DFT results

compound, symmetry, case, theory, remark, result, measured
CdTe, -, -, DD-RSH-CAM, -, calculated band gap 1.7 eV, band gap = 1.45 eV (298 K)
SnB2O3Br2, No. 157, -, rVV10, -, formation energy -1.5 eV/atom, -
Ag4O3, No. 141, -, MACE-MPA-0 (machine-learned potential), -, volume 17 Å³/atom, -
Ag3Al, No. 187, -, DFT-r2SCAN, -, elastic Debye temperature 270.4 K, -
Ba5Bi2OTe, No. 123, -, DFT-r2SCAN, -, lowest optical phonon at the zone centre (negative if imaginary) -42.68 cm⁻¹, -
MnP-type VS, -, -, optB86b-vdW, -, density of states within about 0.4 eV of the Fermi level 0.887 states/eV per atom, -
Zr3PdZn2, No. 99, -, DFT-PBEsol, without LO-TO splitting, highest zone-center phonon 220 cm-1, -
LiAg3, No. 221, -, rVV10, doubtful, density of states within about 0.2 eV of the Fermi level 0.341 states/eV per atom; mean Fermi velocity 9.583 10⁵ m/s, -
Zr2MoCN, C2, -, r²SCAN+SOC, -, density of states within about 0.2 eV of the Fermi level 0.357 states/eV per atom, -
Ag4TeSe, P21, -, DFT-PBEsol, -, shear modulus (Hill average) 15.21 GPa; Young's modulus (Hill average) 42.44 GPa; highest zone-centre vibration of the computed cell 187.5 cm⁻¹; energy of mixing from Ag2Te and Ag2Se in the P212121 structure 3.898 meV/atom; Poisson's ratio (Hill average) 0.395; longitudinal speed of sound in a polycrystal 3.195 km/s, -
Zr3C2, R3m, -, v2-sregTM, -, density of states within about 0.2 eV of the Fermi level 0.585 states/eV per atom, -
Nb5Zn, No. 189, -, DFT-PBEsol, -, lowest optical phonon at the zone centre (negative if imaginary) -74.78 cm⁻¹, -
Sn3Si5GeC3, Cm, -3% biaxial strain in the (001) plane, PET-OMAD-S (machine-learned potential), -, volume 17 Å³/atom, -
FrBiF6, No. 148, -, DFT-PBEsol, -, electron effective mass 1.03 m_e, -
BaRuCdH6, No. 8, -, DFT-r2SCAN, -, volume 12 Å³/atom, -
Ti5Ru3, No. 123, -, WC, -, density of states within about 0.2 eV of the Fermi level 0.727 states/eV per atom, -
FeRuB2, Imm2, -, DFT-HSE06, -, formation energy 0.0 eV/atom, -
InB3P4, No. 8, -, r²SCAN+rVV10, doubtful: it includes the strain energy of another functional's geometry, formation energy -0.1 eV/atom, -
In7P2As5, R3m, -, DFT-PBEsol, -, formation energy -0.2 eV/atom, -
FePd, No. 141, -0.5% biaxial strain in the (001) plane, DFT-HSE06, -, magnetic moment 1.8 μB/atom, "unstrained Fe0.5Pd0.5 (alloy, Fm-3m): saturation moment per atom = 1.604 μB"
InGa2Ge, No. 47, -, SevenNet-l3i5 (machine-learned potential), -, formation energy 0.1 eV/atom, -
In3Al2AsSb4, No. 160, on the lattice of In3Ga2AsSb4, DFT-PBEsol, -, lowest optical phonon at the zone centre (negative if imaginary) 27.19 cm⁻¹, -
SrZn2AlSi, No. 5, -, DFT-PBEsol, -, lattice constant a 5.897 Å; lattice constant b 10.93 Å; lattice constant c 4.153 Å; density 4.772 g/cm³; mean distance to the nearest neighbour 2.645 Å; mean distance from Al to its 4 nearest neighbours 2.571 Å, -
CsAuTe, No. 63, -, BEEF-vdW, -, volume 47 Å³/atom, CsAuTe (Pmma): volume = 39.55 Å³/atom (diffraction)